Calculated properties

Calculations on ScPt2Ga7 (space group I4/mmm) (+2.4% biaxial strain in the (110) plane) with SevenNet-0 (machine-learned potential) yield a total energy per atom referenced to zero strain of 2.546 meV atom⁻¹ and a ⟨σ$_∥$⟩ (tension positive) of 0.963 GPa.
With GGA-PBEsol, we obtain for Mg$_2$SeTe (space group P-4m2) a lowest optical phonon frequency at Γ (imaginary shown as negative) of 63.01 1/cm, a ⟨ε$_∞$⟩ of 5.238 and a directionally averaged long-wavelength refractive index of 2.289.
With GGA-PBEsol, we obtain for MnPd$_5$As (space group P4/mmm) (-3% biaxial strain in the (001) plane, other dimensions held) (remark: not the ground state; doubtful) a total energy per atom referenced to zero strain of 36.94 meV atom⁻¹.
Calculations on ScTaO$_4$ (space group P2$_1$) with GGA-PBEsol yield an electron band mass of 1.94 mₑ.
Calculations on LuCuO$_2$ (space group R-3m) (-2.4% uniaxial strain along [1-100], other dimensions held) with HSE06 yield a calculated minimum direct band gap of 4.112 eV, a total energy per atom referenced to zero strain of 6.074 meV atom⁻¹ and a tension-positive uniaxial stress of -5.007 GPa.
Calculations on BaIrPb (space group P4/nmm) (at 2 GPa) with GGA-PBEsol yield a density of states within about 0.2 eV of the Fermi energy of 0.701 states/eV per atom.
With GGA-PBEsol, we obtain for RbCrVCl$_6$ (space group P-31c) a cell volume per atom of 27.2 Å3/atom.
Calculations on MnVO$_4$ (space group Pmc2$_1$) with GGA-PBEsol yield a cell volume per atom of 10.3 Å3/atom.
Calculations on UCo$_4$Al (space group F-43m) with rVV10 yield a cell volume per atom of 13.4 Å3/atom.
With PET-OMAD-S (machine-learned potential), we obtain for TiSSe (space group C2) (C2 order) a cell volume per atom of 25.7 Å3/atom.
Experimentally, unstrained KAlSiO4 (kalsilite, P63) has a refractive index of 1.541 (at 589 nm). With GGA-PBEsol, we obtain for KAlSiO$_4$ (space group I-4) (-0.5% biaxial strain in the (001) plane) an onset energy of strong light absorption (abs. coeff. 10/μm) of 6.648 eV, a reflectance R at λ = 589 nm of 5.158 %, a refractive index n (λ = 589 nm) of 1.588, a 589 nm extinction coefficient of 0.000, a refractive index n (λ = 193 nm) of 1.895 and a 193 nm extinction coefficient of 0.116.
With PBEsol+SOC, we obtain for MgGeTe$_2$ (space group P4/mmm) a calculated electronic band gap of 0.00 eV.
Calculations on Ge$_9$C (space group I-4) with r²SCAN yield an electron band mass of 0.04 mₑ.
Calculations on NbAgSi$_2$ (space group P4/nmm) with PBEsol+DMFT yield a largest long-lived d-shell local moment in the paramagnetic state of 0.057 Bohr magnetons, a maximum instantaneous local moment of a d shell of 1.705 Bohr magnetons and a quasiparticle mass renormalisation of 1.064.
With PET-OMAD-S (machine-learned potential), we obtain for Zn$_4$S$_2$SeTe (space group Fmm2) a cell volume per atom of 22.0 Å3/atom.
Measurements on MnO2 (P42/mnm) find a volume of 9.24 Å³/atom (diffraction). With r²SCAN, we obtain for β-MnO$_2$ a cell volume per atom of 9.2 Å3/atom.
With HSE06, we obtain for NaHgF$_3$ (space group R3c) a cell volume per atom of 15.2 Å3/atom.
Experimentally, In0.5Ga0.5N (alloy, wurtzite, P63mc) has a band gap of 1.75 eV (film, 295 K, optical absorption). With AM05, we obtain for InGaN2 (space group R3m) (+1.2% shear strain between [11-20] and [1-100]) a calculated electronic band gap of 0.21 eV.
Calculations on TiCuB (space group P-3m1) with TPSS (remark: doubtful: it includes the strain energy of another functional's geometry) yield a heat of formation of -0.44 eV atom⁻¹.
With r²SCAN, we obtain for Sc$_2$C$_2$N$_4$O (space group C2/c) an average nearest-neighbor distance at the 8-coordinate Sc site of 2.360 Å.
Calculations on In$_2$AlSb$_3$ (space group I4/mmm) (+3% uniaxial strain along [110], other dimensions held) with r²SCAN yield a density of states within about 0.2 eV of the Fermi energy of 0.582 states/eV per atom, a total energy per atom referenced to zero strain of 7.095 meV atom⁻¹ and a tension-positive uniaxial stress of 2.796 GPa.
With PBEsol+U, we obtain for CmO2 (space group Fm-3m) (-1.5% biaxial strain in the (111) plane) a highest spin magnetic moment among all atomic sites of 6.435 Bohr magnetons.
With r²SCAN, we obtain for Zr$_6$Cr (space group R-3) a D$_{calc}$ of 6.628 g/cm³, a mean NN distance of 2.744 Å, a unit-cell parameter a of 12.80 Å, a c-axis lattice parameter of 3.173 Å and an average nearest-neighbor distance at the 8-coordinate Cr site of 2.851 Å.
With rVV10, we obtain for C11H20As2O3 (space group P1) (remark: doubtful) a harmonic average of the effective mass of holes over crystal directions of 3.837 mₑ.
Calculations on Cu$_2$CdGeSe$_2$Te$_2$ (space group P1) with r2SCANh yield a calculated electronic band gap of 0.71 eV.
With rev-vdW-DF2, we obtain for Mo$_4$S$_6$TeSe (space group Pm) a harmonic average of the effective mass of holes over crystal directions of 0.931 mₑ.
With LDA, we obtain for RuIr$_2$Ge (space group Fm-3m) a calculated electronic band gap of 0.00 eV.
Calculations on NiVO4 (space group C2/m) (+1.5% uniaxial strain along [010]) with MACE-MPA-0 (machine-learned potential) yield a total energy per atom referenced to zero strain of 1.596 meV atom⁻¹ and a tension-positive uniaxial stress of 2.883 GPa.
Calculations on ScAl3S4F4 (space group P3m1) (on the lattice of Al3GaS4F4) with HSE06+D3 yield an elastic constant C$_{13}$ of 23.27 GPa, an elastic constant C$_{33}$ of 26.91 GPa, an elastic constant C$_{44}$ of 6.83 GPa and a Poisson's ratio ν$_H$ in the Hill approximation of 0.334.
In the lab, MgZnO2 (alloy, P63mc) shows a band gap of 4.5 eV (film). Calculations on MgZnO$_2$ (space group Cm) with PBE0@PBE yield a calculated minimum direct band gap of 4.390 eV.
Calculations on a nanosheet of SnInBiTe$_4$ (+2% uniaxial strain along a shortest lattice vector) with HSEsol yield a calculated electronic band gap of 0.72 eV.
Calculations on Co$_2$Ru$_2$Ni$_3$ (space group R3m) with BEEF-vdW yield a density of states within about 0.2 eV of the Fermi energy of 1.384 states/eV per atom, a spin polarisation in the vicinity of the Fermi level of -41.84 % and a highest spin magnetic moment among all atomic sites of 1.724 Bohr magnetons.